DFT results

With DFT (r2SCAN), we obtain for Ba2CoWO6 [Fm-3m, No. 225] a spin moment of Co of 2.61 μB. In experiments on it, the ordered moment is 2 μB (cubic double perovskite, rock-salt ordered, powder, for Co, 2 K, neutron diffraction).
Calculations on Na7Co2O6 [C2/c, No. 15] with r2SCANh yield a spin moment of Co of 2.56 μB and a spin moment of O of 0.25 μB.
With optB88-vdW, we obtain for spinel Co3O4 a spin moment of Co of 2.12 μB. In experiments on Co3O4 (Fd-3m), the ordered moment is 3.26 μB (spinel, powder, for Co, 4.2 K, neutron diffraction).